crystal	space group	system	functional	remark	result	measured
monoclinic ordered Ga₀.₇₅Al₀.₂₅N	#8	Cm order with 29% unlike pairs	PET-MAD-S 1.6 (machine-learned potential)	-	atomic volume 11.1 Å³/atom	-
tetragonal ordered Ba₀.₅Sr₀.₅TaO₃	#123	-	SevenNet-l3i5 (machine-learned potential)	-	lowest ω_opt(Γ) (< 0 if imaginary) 60.79 cm⁻¹	-
monoclinic ordered Zr₀.₅Ti₀.₅Se₂	#10	-0.5% biaxial strain in the (100) plane	LDA	-	atomic volume 21.7 Å³/atom	unstrained Zr0.5Ti0.5Se2 (P2/m): volume 23.13 Å³/atom (diffraction)
monoclinic ScInAl₄N₆	#8	-1.5% biaxial strain in the (001) plane	CHGNet 0.3.0+D3(BJ) (machine-learned potential)	-	energy relative to the unstrained structure 4.544 meV/atom; mean in-plane stress σ_∥ (positive = tensile) -4.291 GPa	-
W2MoN3	Amm2	+1% biaxial strain in the (001) plane	WC	-	density of states N(E) averaged over approximately E_F ± 0.2 eV 0.534 states/eV per atom	-
YGa3Al2N6	P3m1	-	PBE	-	theoretical E_g (direct) 1.953 eV	-
monoclinic AgLiH₂O₂	#6	at 8 GPa	PBEsol	-	d_max from Li to its first coordination shell 1.882 Å; volume change -14.46 %	-
monoclinic HfPtSe₄	#11	-	rev-vdW-DF2	doubtful	electron effective mass m* 0.78 m_0	-
orthorhombic ordered GaP₀.₅As₀.₅	#31	+2% biaxial strain in the (001) plane	HSE06@PBE	-	theoretical energy gap 1.60 eV	unstrained GaP0.5As0.5 (alloy, F-43m): band gap 2.0 eV (300 K)
tetragonal ZrSi₅N₈	#82	-	PET-MAD-S 1.6 (machine-learned potential)	-	formation energy per atom -1.16 eV atom⁻¹	-
Ga6Al2P7As	P3m1	-	r2SCAN+rVV10	-	theoretical energy gap 1.57 eV	-
wurtzite AlAs	-	-	PBE0@PBE	-	theoretical energy gap 3.01 eV	AlAs (zincblende, F-43m): band gap 2.15 eV (298 K)
pyrite-type PdSe₂	-	+0.75% biaxial strain in the (110) plane	r²SCAN	-	density of states N(E) averaged over approximately E_F ± 0.4 eV 0.567 states/eV per atom; energy relative to the unstrained structure 0.690 meV/atom; mean in-plane stress σ_∥ (positive = tensile) 0.739 GPa	-
Hf2ZrSnSe8	R3m	-	SevenNet-l3i5 (machine-learned potential)	-	formation energy per atom -0.90 eV atom⁻¹	-
tetragonal Sc₂O₂Te	#139	-	PBE	-	formation energy per atom -2.74 eV atom⁻¹	-
monoclinic AlGa₅P₆	#8	-1% biaxial strain in the (100) plane	PBE	-	theoretical E_g (direct) 1.634 eV	-
tetragonal Cu₂PbGeSe₄	#82	-	PET-MAD-S 1.6 (machine-learned potential)	without LO-TO splitting	top zone-centre optical mode 232 cm⁻¹	-
rhombohedral ScInGa₂O₆	#146	-	MACE-MPA-0 (machine-learned potential)	-	formation energy per atom -2.31 eV atom⁻¹	-
LiMoP2O8	P21/c	-	CHGNet 0.3.0+D3(BJ) (machine-learned potential)	-	atomic volume 11.9 Å³/atom	-
rhombohedral ordered Si₀.₅Ge₀.₅	#166	+2% uniaxial strain along [11-20]	PBEsol	-	atomic volume 21.7 Å³/atom	-
orthorhombic W₂MoO₉	#65	+1% biaxial strain in the (010) plane	HSE06@PBE	-	theoretical E_g (direct) 2.531 eV	-
rhombohedral PbB₂SnO₆	#148	-	PW91	-	electron effective mass m* 0.51 m_0	-
orthorhombic TiMo₃S₄Se₄	#25	+3% biaxial strain in the (010) plane, other dimensions held	LDA	-	energy relative to the unstrained structure 24.08 meV/atom; mean in-plane stress σ_∥ (positive = tensile) 6.668 GPa	-
rhombohedral Zr₂Ta₃N₅	#166	-	MACE-MPA-0 (machine-learned potential)	-	atomic volume 11.4 Å³/atom	-
monoclinic Mg₂CdSn₅O₈	#6	at 4 GPa	HSEsol	-	theoretical E_g (direct) 1.460 eV	-
orthorhombic TiNbO₄	#65	-	PBEsol	-	volumetric mass density 5.145 g/cm3; mean nearest-neighbor separation 1.982 Å; lattice parameter a 6.621 Å; b 6.756 Å; cell length c 2.955 Å; average distance from the Ti site to its 6 nearest neighbors 1.976 Å	-
triclinic H₂TeO₃	#1	at 5 GPa	AM05	-	electron effective mass m* 0.73 m_0	-
monoclinic ordered Na₀.₅Li₀.₅MnSe₂	#6	-	PBEsol	-	net magnetization 1.00 μB per atom	-
orthorhombic Pt₃B	#62	-	SCAN	-	density of states N(E) averaged over approximately E_F ± 0.4 eV 0.486 states/eV per atom	-
tetragonal K₂SnBr₆	-	-1.2% biaxial strain in the (001) plane	MACE-MPA-0 (machine-learned potential)	-	energy relative to the unstrained structure 0.404 meV/atom; mean in-plane stress σ_∥ (positive = tensile) -0.138 GPa	-
B2 ScRu	#221	+3% biaxial strain in the (111) plane	PBEsol	-	atomic volume 16.4 Å³/atom	unstrained ScRu (Pm-3m): volume 16.43 Å³/atom (diffraction)
scheelite HfGeO₄	-	+6.75% shear strain between [100] and [001]	optB88-vdW	doubtful	orientationally averaged effective hole mass (harmonic average) 1.311 m_0	-